With HSE, we obtain for AuNSc<sub>3</sub> [Imma] a computed band gap of 0.00 eV.

With an optimally tuned hybrid with spin-orbit coupling, we obtain for GeO<sub>4</sub>Sn [I4<sub>1</sub>md] a computed band gap of 3.74 eV.

Calculations on calcium selenogallate (CaGa<sub>2</sub>Se<sub>4</sub>) [Cccm] with HSE yield a computed band gap of 2.70 eV.

Calculations on BaCuS<sub>3</sub> [P2<sub>1</sub>] with HSE yield a computed band gap of 0.00 eV.

With HSE, we obtain for strontium zirconium selenide (SrZrSe<sub>3</sub>) [Pnma] a computed band gap of 0.83 eV.

Calculations on O<sub>4</sub>Sn<sub>2</sub>Ti [P4<sub>2</sub>/mbc] with HSEsol yield a computed band gap of 1.89 eV. Measurements on it find an optical gap of 1.5 eV (roughly, the onset of the photovoltage, at an unstated temperature, by surface photovoltage spectroscopy, on a powder).

Calculations on CuHg12Cd11O24 [C2/m] with r²SCANh yield a computed band gap of 1.59 eV.

With r²SCAN, we obtain for Al<sub>4</sub>C<sub>2</sub>SSe [P2<sub>1</sub>] a computed band gap of 2.90 eV.